{"compound": "Mo₃N₄Zr₃", "space_group": "R32, no. 155", "method": "optB88-vdW", "volume [Å³/atom]": 13}
{"compound": "Al₂Pd", "space_group": "Fm3̄m, no. 225", "method": "optB88-vdW", "lowest optical phonon at the zone centre (negative if imaginary) [cm⁻¹]": 218.5}
{"compound": "B₂GeMo₄Sn", "space_group": "P6̄m2, no. 187", "method": "SCAN", "calculated band gap [eV]": 0.0}
{"compound": "MoSe₈W₃", "space_group": "P6̄m2, no. 187", "system": "-1.2% isotropic strain within the (0001) plane", "method": "TASK", "calculated smallest direct gap [eV]": 1.517}
{"compound": "Ba₃Sb₄Zn₂", "space_group": "C2/m, no. 12", "method": "r²SCAN+D4+SOC", "volume [Å³/atom]": 33}
{"compound": "AsB₄P₂Sb", "space_group": "R3m, no. 160", "system": "under 3 GPa", "method": "GFN1-xTB (tight binding)", "volume [Å³/atom]": 13}
{"compound": "Cs2NaYCl6", "space_group": "Fm-3m", "method": "GW (G₀W₀@r²SCAN)", "calculated smallest direct gap [eV]": 8.202}
{"compound": "CsI₂Li", "space_group": "P4/nmm, no. 129", "system": "-3% [001] uniaxial strain", "method": "DFT (r2SCAN)", "volume [Å³/atom]": 41}
{"compound": "cubic boron arsenide", "space_group": "F4̄3m, no. 216", "system": "under 6 GPa", "method": "AFQMC", "volume [Å³/atom]": 13, "lab value": "BAs (F-43m) at ambient pressure: volume = 13.63 Å³/atom (diffraction)"}
{"compound": "GePW₂", "space_group": "P4mm, no. 99", "method": "PET-OMAD-S (machine-learned potential)", "elastic constant C44 [GPa]": 156.0, "Poisson's ratio (Hill average)": 0.237, "longitudinal speed of sound in a polycrystal [km/s]": 5.452, "transverse speed of sound in a polycrystal [km/s]": 3.199, "elastic Debye temperature [K]": 434.1}
{"compound": "CaAgSCl", "space_group": "R-3m", "method": "PET-OMat-S+D3(BJ) (machine-learned potential)", "energy of formation [eV/atom]": -1.6}
{"compound": "Ti2CrMn2Fe", "space_group": "C2/m", "method": "vdW-DF-cx", "remark": "doubtful", "density of states within about 0.2 eV of the Fermi level [states/eV per atom]": 0.945, "spin polarisation near the Fermi level [%]": 11.83, "largest spin moment on one atom [μB]": 1.272}